DFT results

r2SCAN meta-GGA predicts that the (10-10) surface of NbMn2 (P63/mmc) has an electron work function of 4.02 eV.

rev-vdW-DF2 gives orthorhombic Pd2S3 (Pmmn) a mass density of 4.82 g/cc and an energy above the convex hull of competing phases of 74 meV/atom.

r2SCAN meta-GGA predicts that Mg3Al (I4/mmm) (no spin) has a mass density of 2.02 g/cc, an E_coh per atom of 2.16 eV/atom and a density of states at the Fermi level of 0.381 per eV per atom.

r2SCAN meta-GGA gives tetragonal Fe3Rh (P4/mmm) a mean atomic volume of 12.6 A^3/atom.

r2SCAN meta-GGA gives Ac2IrBr (R-3m) a mass density of 8.96 g/cc, an energy above the convex hull of competing phases of -104 meV/atom, an E_coh per atom of 5.25 eV/atom and a density of states at the Fermi level of 0.26 per eV per atom.

r2SCAN+rVV10 predicts that rhombohedral YBiTe3 (R3m) has a mass density of 6.55 g/cc, an energy above the convex hull of competing phases of 26 meV/atom and an E_coh per atom of 3.83 eV/atom. In experiments on YBiTe3 (Bi2Te2S type, R-3m), the density is 6.78 g/cm³ (directly measured density).

r2SCAN meta-GGA gives rhombohedral YFeO3 (R-3c) a mean atomic volume of 11.2 A^3/atom. As measured, YFeO3 (Pnma) has a volume of 11.19 Å³/atom (diffraction).

r2SCAN meta-GGA predicts that the (20-23) facet of hexagonal ThCu2Sn (P63/mmc) has an electron work function of 3.86 eV.

HSE06 hybrid DFT gives post-perovskite CaPtO3 a calculated minimum direct band gap of 3.21 eV and a calculated E_gap with SO coupling of 3.14 eV.

r2SCAN meta-GGA gives cubic TaMn (Pm-3m) a smallest principal plasma frequency of 4.57 eV, a largest principal value of the plasma frequency tensor of 4.57 eV, a plasma frequency for light polarized along a of 4.57 eV, an ωp,b of 4.57 eV, a c-axis plasma frequency of 4.57 eV and a root-mean-square Fermi speed ⟨v_F²⟩^(1/2) of 7.28 10⁵ m/s.

r2SCAN meta-GGA gives the (112) facet of tetragonal Ba3GaO5 (I4/mcm) a surface energy of 0.65 J m⁻².

HSE06 hybrid DFT gives CaBeO2 (I-42d) a calculated minimum direct band gap of 6.74 eV.

HSE06 hybrid DFT predicts that monoclinic KSbS2 (C2/c) has a calculated energy band gap of 2.30 eV. When it is measured, the band gap is 1.67 eV (polycrystal, 300 K, database entry flagged as not calculated).

HSE06 hybrid DFT gives orthorhombic Bi2TiO5 (Cmc21) a calculated minimum direct band gap of 3.92 eV and a calculated E_gap with SO coupling of 3.60 eV.

r2SCAN+U predicts that hexagonal Mg2Mn3O8 (P63mc) has a modulus of rigidity of 74 GPa and a tensile modulus of 192 GPa.

HSE06 hybrid DFT predicts that monoclinic Rb3DyO3 (C2/m) (remark: 4f levels left out) has a calculated minimum direct band gap of 3.46 eV.

the RPA on formation and cohesion (on r2SCAN's orbitals) predicts that rhombohedral AgMgF3 (R-3c) has an E_f (RPA) of -2.73 eV/atom and a RPA cohesive energy of 3.99 eV/atom.

r2SCAN+U gives orthorhombic MgFe2O(PO4)2 (Pnma) a calculated minimum direct band gap of 2.33 eV.

r2SCAN meta-GGA predicts that tetragonal LiFe4Ni15 (P4/mmm) has a maximum local magnetic moment of 3.18 Bohr magnetons, a saturation magnetisation μ_0M_s of 1.21 T, a magnitude of the spin polarization at the Fermi level of 45 % and an energy change from FM to the most stable non-FM ordering of 11 meV per magnetic atom.

derived from the RPA on formation and cohesion (on r2SCAN's orbitals) gives orthorhombic Hf3Se4 (Cmmm) a RPA heat of formation per unit mass of 0.976 kJ/g.

r2SCAN+rVV10 gives cubic Pb3GeTe4 (Pm-3m) a modulus of rigidity of 30.1 GPa and a tensile modulus of 74 GPa.

HSE06 hybrid DFT predicts that orthorhombic AgCd2AlS4 (Pmn21) has a calculated energy band gap of 2.65 eV.

the RPA on the spins' coupling (on r2SCAN+U's orbitals) gives O'3-NaNiO2 (C2/m) (u: 1.0) (remark: too small to rank the orders) a FM stabilisation energy in the random-phase approximation (RPA) of 4 meV per magnetic atom.

r2SCAN meta-GGA predicts that the (10-1) surface of Bi6Zn2Ru8O27 (C2) has an electron work function of 4.55 eV.